First-principles data

Al3AsSb2 (space group Imm2, orthorhombic), under biaxial strain of +1.6% in the (001) plane by PET-OMat-S (machine-learned potential) => V/N 28.3 Å³/atom
RbKMnF4 (space group I4mm, tetragonal) by CHGNet 0.3.0+D3(BJ) (machine-learned potential) => V/N 17.4 Å³/atom
Sn5Se2Te3 (space group R-3m, rhombohedral) by r2SCAN => V/N 30.2 Å³/atom
TiN (titanium mononitride) by PBEsol => V/N 9.3 Å³/atom; vs expt.: volume = 9.49 Å³/atom (diffraction)